Computed values

| Compound | Space group | System | Theory | Calculated direct band gap [eV] | experimental value |
|---|---|---|---|---|---|
| InTe | P6$_{3}$/mmc, #194 | (0001) biaxial strain, ε = -2.4% | PBE+D3 | 0.622 | InTe (P63/mmc): band gap 2.1 eV (film, 1 layer, scanning tunnelling spectroscopy) |